[r2SCAN meta-GGA] (0001)-oriented hexagonal Gd5Si3O12N surface in P63/m: IP = 3.50 eV
[r2SCAN meta-GGA] CaYNiGa3 in Cm: theoretical density = 5.67 g/cm^3, energy relative to the most stable decomposition products = 53 meV per atom, crystal binding energy relative to isolated atoms = 3.83 eV/atom, density of states at the Fermi level = 0.53 per eV per atom
[r2SCAN meta-GGA] tetragonal Rb6Al3H4F11 in P4/mmm: modulus of rigidity (G) = 17 GPa, E = 42 GPa
[r2SCAN meta-GGA] (11-1)-oriented monoclinic Fe12CN2 surface in C2/c: specific surface energy = 2.15 J m⁻²
[r2SCAN meta-GGA] hexagonal Mg2PtAl in P63/mmc: theoretical density = 6.35 g/cm^3, energy relative to the most stable decomposition products = -65 meV per atom, crystal binding energy relative to isolated atoms = 3.93 eV/atom, density of states at the Fermi level = 0.27 per eV per atom
[r2SCAN meta-GGA] Na2BeO2 in Ibam: volume = 10.1 Å³/atom [measured: Na2BeO2 (P21): volume 11.89 Å³/atom (diffraction)]
[r2SCAN meta-GGA] TiTa2Fe2CoAs3 in Imm2, (100) surface, no spin: work function φ = 4.08 eV
[r2SCAN meta-GGA] orthorhombic Lu2Mg3O6 in Fddd: theoretical density = 6.64 g/cm^3, energy relative to the most stable decomposition products = 134 meV per atom, crystal binding energy relative to isolated atoms = 6.05 eV/atom